hybrid DFT (HSE06) run on Tl3TaSe4 (space group I-43m) finished: calculated direct gap Eg^dir = 2.91 eV
hybrid DFT (HSE06) run on LaAlH6 (space group R-3m, No. 166) finished: calculated direct gap Eg^dir = 4.04 eV, mass density = 3.72 g/cm³, energy relative to competing phases = -44 meV per atom
hybrid DFT (HSE06) run on BaThN2 (space group P63/mmc) finished: calculated direct gap Eg^dir = 1.50 eV, calculated band-gap energy (incl. SOC) = 1.17 eV
hybrid DFT (HSE06) run on K2TiTeO6 (space group R3, No. 146) finished: calculated direct gap Eg^dir = 4.22 eV, calculated band-gap energy (incl. SOC) = 4.18 eV
hybrid DFT (HSE06) run on ZrSnO4 (space group P2/c, No. 13) finished: calculated direct gap Eg^dir = 5.41 eV, calculated band-gap energy (incl. SOC) = 5.25 eV
hybrid DFT (HSE06) run on lithiowodginite (LiTa3O8) finished: calculated direct gap Eg^dir = 5.08 eV
hybrid DFT (HSE06) run on Zr7O8N4 (space group P1, No. 1) finished: calculated direct gap Eg^dir = 4.20 eV
hybrid DFT (HSE06) run on Cs2ZrO(P2O7) (space group Pnma) finished: calculated direct gap Eg^dir = 6.62 eV
hybrid DFT (HSE06) run on Zn3Al2Te6 (space group C2, No. 5) finished: calculated direct gap Eg^dir = 2.27 eV, calculated band-gap energy (incl. SOC) = 2.03 eV, mass density = 5.07 g/cm³, energy relative to competing phases = 12 meV per atom
hybrid DFT (HSE06) run on zircon-type YVO4 finished: calculated direct gap Eg^dir = 4.59 eV, mass density = 4.26 g/cm³, energy relative to competing phases = -201 meV per atom; vs measured: band gap = 3.5 eV (host of activated phosphor), density = 4.22 g/cm³ (298 K)
hybrid DFT (HSE06) run on GaAsO4 (space group C2221, No. 20) finished: calculated direct gap Eg^dir = 5.41 eV
hybrid DFT (HSE06) run on HgCdO2 (space group C2/m, No. 12) finished: calculated direct gap Eg^dir = 1.96 eV, calculated band-gap energy (incl. SOC) = 1.98 eV
hybrid DFT (HSE06) run on dzharkenite (FeSe2) finished: calculated direct gap Eg^dir = 1.58 eV
hybrid DFT (HSE06) run on CaCd4O5 (space group P-6m2, No. 187) finished: calculated direct gap Eg^dir = 1.71 eV
hybrid DFT (HSE06) run on ScInTe3 (space group R3m) finished: calculated direct gap Eg^dir = 1.35 eV, calculated band-gap energy (incl. SOC) = 0.74 eV
r2SCAN0 run on IrSi7O16 (space group C2, No. 5) finished: calculated direct gap Eg^dir = 4.80 eV, mass density = 2.93 g/cm³, energy relative to competing phases = 114 meV per atom
hybrid DFT (HSE06) run on MgInGaTe4 (space group I-4, No. 82) finished: calculated direct gap Eg^dir = 2.16 eV
hybrid DFT (HSE06) run on MgTeO4 (space group P21/c) finished: calculated direct gap Eg^dir = 3.44 eV, calculated band-gap energy (incl. SOC) = 3.45 eV, mass density = 5.38 g/cm³, energy relative to competing phases = -51 meV per atom
hybrid DFT (HSE06) run on GaSiO3 (space group P-31m, No. 162) finished: calculated direct gap Eg^dir = 5.49 eV
hybrid DFT (HSE06) run on pyrochlore Lu2Mn2O7 finished: calculated direct gap Eg^dir = 2.80 eV
HSEsol run on CdSnO3 (space group Pnma) finished: calculated direct gap Eg^dir = 2.72 eV, calculated band-gap energy (incl. SOC) = 2.72 eV, mass density = 7.88 g/cm³, energy relative to competing phases = 12 meV per atom; vs measured: band gap = 3.0 eV (powder), optical gap = 3.0 eV (at an unstated temperature), density = 7.615 g/cm³ (perovskite type, X-ray cell volume)
hybrid DFT (HSE06) run on BaCdCl4 (space group P4/nbm) finished: calculated direct gap Eg^dir = 5.45 eV
hybrid DFT (HSE06) run on La3Ag3As4 (space group I-43d) finished: calculated direct gap Eg^dir = 1.26 eV
hybrid DFT (HSE06) run on AgCu2SbSe4 (space group I-42m, No. 121) finished: calculated direct gap Eg^dir = 0.29 eV, calculated band-gap energy (incl. SOC) = 0.22 eV
hybrid DFT (HSE06) run on Ga2SnO4 (space group Ama2) finished: calculated direct gap Eg^dir = 4.22 eV
hybrid DFT (HSE06) run on CaNbO4 (space group P-1) finished: calculated direct gap Eg^dir = 4.79 eV, calculated band-gap energy (incl. SOC) = 4.74 eV, mass density = 3.86 g/cm³, energy relative to competing phases = 54 meV per atom
hybrid DFT (HSE06) run on MnGe2Se4 (space group Ama2, No. 40) finished: calculated direct gap Eg^dir = 1.83 eV, calculated band-gap energy (incl. SOC) = 1.72 eV
hybrid DFT (HSE06) run on Ag2VO2(AsO4) (space group P-1, No. 2) finished: calculated direct gap Eg^dir = 2.96 eV
hybrid DFT (HSE06) run on PrZrO2N (space group P21/c, No. 14) (remark: 4f levels left out) finished: calculated direct gap Eg^dir = 3.20 eV, calculated band-gap energy (incl. SOC) = 3.19 eV
hybrid DFT (HSE06) run on Ga3O3(AsO4) (space group R3m, No. 160) finished: calculated direct gap Eg^dir = 4.68 eV
hybrid DFT (HSE06) run on K2GeTe4 (space group P21/c, No. 14) finished: calculated direct gap Eg^dir = 1.84 eV
hybrid DFT (HSE06) run on Tl2Hg3Se4 (space group C2/c) finished: calculated direct gap Eg^dir = 1.95 eV, calculated band-gap energy (incl. SOC) = 1.78 eV; vs measured: optical gap = 1.57 eV (at an unstated temperature)